Calculated properties

- GaSe (Pbca): vdW-DF-cx volume 22.6 Å³ per atom; vs lab value: GaSe (P63/mmc): volume 24.13 Å³/atom (diffraction)
- KGeH3 (Pnma): r2SCANh volume 16.6 Å³ per atom
- Fe32AsSe8S23 (Cmm2): r2SCAN meta-GGA volume 20.2 Å³ per atom
- NiCo3S4 (R3m): r2SCAN+rVV10 volume 13.1 Å³ per atom